First-principles data

- rhombohedral CrCl3 in R-3, neutral Cl vacancy, 32-atom cell: HSEsol (remark: doubtful) calculated maximum gap around the Fermi energy 1.003 eV [measured: undoped CrCl3 (R-3): optical gap 1.76 eV (single crystal, low-temperature absorbance)]
- Ni12AlGaSi2 in I4/mmm: DFT (LDA) heat of formation -0.5 eV per atom
- WRuO4, (100) film, about 10 Å thick ({110} on the underlying tetragonal axes), with Se for the outermost O: DFT-HSE06 calculated band-gap energy 0.0 eV
- Sn3GeO8 in Cmmm, neutral O vacancy (site 1 of 3), 48-atom cell: PBE+D3(BJ) calculated maximum gap around the Fermi energy 1.411 eV, calculated energy separation between the highest filled and lowest empty states 1.411 eV
- low cristobalite (O2Si), (001)-oriented surface, 5.3 Å slab: DFT-PBE ionization energy 7.9 eV [measured: O2Si (amorphous): ionisation energy 9.4 eV]
- AlB2-type B2V, neutral interstitial nitrogen (N_i), supercell size: 24 atoms: DFT-r2SCAN maximum host-atom displacement 0.183 angstrom
- MgZn3Si4N8 in P1: B3LYP (remark: doubtful: it includes the strain energy of another functional's geometry) enthalpy of mixing ΔH_mix from the Pna21 end members ZnSiN2 and MgSiN2 -2.765 meV atom⁻¹
- C54 TiSi2 in Fddd, (001) surface, 8.6 Å film: DFT-PBE work function 3.7 eV [measured: TiSi2 (Fddd): work function 4 eV (approximate mid-value of reported values)]
- Rb2SnF6 in P-3m1, (10-10) surface, 16.1 Å film: HSE06@PBE calculated lowest direct band-gap energy E_dir 7.594 eV
- Ga6SSe3Te2, free-standing 2D crystal: PBE+D3(BJ) (remark: doubtful) ionization energy 5.8 eV
- W2S3Se in P3m1, neutral H interstitial, 24-atom cell, from the pure elements: DFT-PBE (remark: doubtful: it includes the strain energy of another functional's geometry) formation energy E_f 1.5 eV
- rhombohedral Cd2MgO12Sn4Zn in R3, No. 146: MACE-MPA-0 (machine-learned potential) second-order elastic constant C44 28.67 GPa, highest zone-center phonon frequency of the computed cell 599.4 cm⁻¹, Poisson's ratio (Hill) 0.346, longitudinal sound speed in the polycrystalline material 5.486 km/s, speed of sound (shear waves, polycrystal) 2.663 km/s, Debye temperature Θ_D from the average sound velocity 383.1 K
- I-Cu2S4W, free-standing 2D crystal, thickness of 3 layers: DFT-PBE ionization energy 5.7 eV
- Si7C in P-43m, neutral Si-on-C antisite, 32-atom cell, Si-rich: DFT-PBE formation energy E_f -0.1 eV
- HfRhGa in P-62m, (10-10) surface, 6.3 Å film: DFT-PBE surface formation energy 2.0 J/m^2
- HfWO4 in Pc: AM05 mean density of states in a window of roughly ±0.4 eV centred on E_F 0.360 states/eV per atom
- rhombohedral CoO2Pt in R-3m, No. 166, (11-20)-oriented surface, 7.0 Å slab: DFT-r2SCAN (remark: doubtful: it includes the strain energy of another functional's geometry) surface formation energy 2.0 J/m^2
- trigonal GaInN2 in P3m1, No. 156: DFT-PBEsol cell volume per atom 13 A^3/atom
- rhombohedral GaInS2 in R3m, No. 160, free-standing 2D crystal, 1-layer-thick film: PBE+D3(BJ) calculated band-gap energy 2.0 eV
- orthorhombic AgAlCd2Te4 in Pmm2, No. 25, neutral tellurium-on-cadmium antisite defect (Te_Cd), pure-element reservoirs, 32-atom supercell: DFT-PBEsol formation energy E_f 1.9 eV
- Ge3Si in P-3m1, P substituting for Si, 1 in 8: DFT-HSE06 (remark: doubtful) net magnetic moment of the simulation cell (spin only) 0.001 Bohr magnetons, maximum spin magnetic moment on a single atom 0.000 Bohr magnetons
- tetragonal Ca4O5Zn in I4/m, No. 87, gallium replacing calcium (Ga_Ca), with 8.33% gallium: PBE0 calculated maximum gap around the Fermi energy 2.197 eV, calculated energy separation between the highest filled and lowest empty states 1.663 eV, net magnetic moment of the simulation cell (spin only) 0.997 Bohr magnetons, maximum spin magnetic moment on a single atom 0.343 Bohr magnetons
- monoclinic GeO8Si2Sn in Pm, No. 6, bismuth replacing tin (Bi_Sn), substitution level 1/4: PBE0 (remark: doubtful) net magnetic moment of the simulation cell (spin only) 0.500 Bohr magnetons, maximum spin magnetic moment on a single atom 0.092 Bohr magnetons
- AlCTi2 MAX phase, germanium replacing aluminum (Ge_Al), with 25% germanium: DFT-PBEsol mean density of states in a window of roughly ±0.4 eV centred on E_F 0.382 states/eV per atom